First-principles data

Task: estimate the PBE+D3(BJ) result for SSeV (space group P3m1) (+2% biaxial strain in the (0001) plane, other dimensions held).
Answer: magnetic moment per atom 0.3 Bohr magnetons per atom

Q: What does PET-OMAD-S (machine-learned potential) give for CNTaW (space group P3m1) (remark: without LO-TO splitting)?
A: The highest phonon wavenumber at q = 0 (without LO–TO splitting) is 644 cm-1.

Q: What does PBE give for MnFe2Co (space group C2/m) (-2.4% uniaxial strain along [100])?
A: The electronic DOS in a window of about ±0.2 eV centered on the Fermi energy is 1.006 states/eV per atom, the spin polarization near the Fermi level is 31.53 %, the largest local spin magnetic moment μ_spin is 2.388 Bohr magnetons, the elastic strain energy is 5.577 meV per atom and the stress along the uniaxial loading direction (positive for tension) is -6.686 GPa.

Task: estimate the PBE+rVV10L result for N3Ta2Zr (space group P-62m).
Answer: electronic DOS in a window of about ±0.2 eV centered on the Fermi energy 0.248 states/eV per atom

Q: What does LDA give for WMoSe4 (space group P-6m2) (+2.4% biaxial strain in the (0001) plane) (remark: doubtful)?
A: The average electron effective mass is 0.70 m_0.

Task: estimate the TPSS result for AlGaO3 (space group R3m).
Answer: average electron effective mass 0.31 m_0

Task: estimate the MACE-MPA-0 (machine-learned potential) result for InNa3O2 (space group Pmmm).
Answer: G_VRH 24.19 GPa, Hill-averaged Young's modulus 59.08 GPa and highest zone-center phonon frequency of the computed cell 395.2 cm-1

Task: estimate the rev-vdW-DF2 result for Mo2STe3 (space group P-3m1) (-2.25% biaxial strain in the (0001) plane).
Answer: cell parameter a 3.362 angstrom, c lattice constant 27.59 angstrom, D_calc 7.461 g/cm³, mean nearest-neighbour distance 2.620 angstrom, smallest first-neighbour distance of molybdenum 2.439 angstrom and longest Mo bond length in the first coordination shell 2.721 angstrom

Q: What does MACE-MPA-0 (machine-learned potential) give for IrCu2Al (space group P4/mmm)?
A: The lowest Γ-point phonon frequency excluding acoustic modes (imaginary reported as negative) is 143.9 cm-1.

Task: estimate the PET-OMat-S (machine-learned potential) result for zinc-blende gallium nitride (+2.4% biaxial strain in the (110) plane).
Answer: volume per atom 12 Å3/atom
In the lab, unstrained GaN (P63mc) shows a volume of 11.52 Å³/atom (diffraction).

Task: estimate the PBE result for Ge3V (space group Pm-3n) (-0.75% uniaxial strain along [111]) (remark: doubtful).
Answer: spin polarization near the Fermi level -36.80 %

Task: estimate the PBEsol result for Al4NPSb2 (space group R3m) (on the lattice of Ga4NPSb2).
Answer: electronic DOS in a window of about ±0.2 eV centered on the Fermi energy 0.203 states/eV per atom

Q: What does HSE06 give for HfO6Pb2Ti (space group Imm2)?
A: The computed minimum direct band gap is 4.253 eV.

Task: estimate the PBEsol result for Al4AuPd (space group Cccm).
Answer: formation energy from the elements -0.4 eV atom⁻¹

Q: What does MACE-MPA-0 (machine-learned potential) give for BaTiS3 (barium titanium sulfide) (space group Pm-3m)?
A: The energy per atom referenced to the Amm2 structure is 13.76 meV per atom.

Q: What does PBEsol give for Ge4S5Zn (space group I4/mmm)?
A: The formation energy from the elements is -0.3 eV atom⁻¹.